Cl2CoF2Na2 (C2/m, no. 12)
functional: PBEsol+U
maximum local spin moment: 2.634 μB

CoMnO4 (Imma, no. 74)
functional: r2SCAN+rVV10
maximum local spin moment: 2.647 μB

Cs4RuO4, (010) film, about 13 Å thick (on the ordered crystal's own axes)
functional: AM05
maximum local spin moment: 1.332 μB

Br6Cs2Np (Fm-3m, no. 225)
functional: r2SCANh
maximum local spin moment: 3.257 μB

CoMg4NiSc4 (Cmmm, no. 65)
functional: mBEEF
remark: doubtful
maximum local spin moment: 1.433 μB

(11-20) BaBiO6Rh surface (P312, no. 149), 10.8 Å film
functional: DFT (PBEsol)
maximum local spin moment: 0.571 μB

Ti2V2GaS8 (Imm2), (110) surface, 4.8 Å film
functional: r2SCAN meta-GGA
maximum local spin moment: 1.913 μB

CoNa2Se2 (Ibam, no. 72)
functional: HSE06 hybrid DFT
remark: not the ground state
maximum local spin moment: 2.482 μB

MgO10V4 (P-1, no. 2)
functional: r2SCAN meta-GGA
maximum local spin moment: 0.777 μB

MgMnBi2S4Br2 (C2/m), (100) surface, 12.5 Å film
functional: r2SCAN+rVV10
remark: not the ground state
maximum local spin moment: 4.452 μB

Nd2CN2O2 (P-3m1)
functional: HSE12
maximum local spin moment: 2.829 μB

Cl6LiRbTe (P312, no. 149), Cl_{i}[0], 27-atom cell
functional: r2SCAN meta-GGA
remark: doubtful
maximum local spin moment: 0.612 μB

Rb2AgVSe4 (Fddd), (100) surface, 4.4 Å film
functional: r2SCAN+rVV10
maximum local spin moment: 2.424 μB

Ag2Cu2O6Te, slab model of the (010) surface, about 9 Å thick (on the ordered crystal's own axes)
functional: r2SCAN meta-GGA
remark: not the ground state
maximum local spin moment: 0.630 μB

Mn2SiW (P4/mmm, no. 123), Vac_{W}[0], 32-atom cell
functional: rev-vdW-DF2
maximum local spin moment: 0.769 μB

FeF2 (C2/m)
functional: HSE06 hybrid DFT
remark: not the ground state
maximum local spin moment: 3.614 μB
measured: FeF2 (rutile, P42/mnm): ordered moment = 4.05 μB (powder, for Fe, neutron diffraction)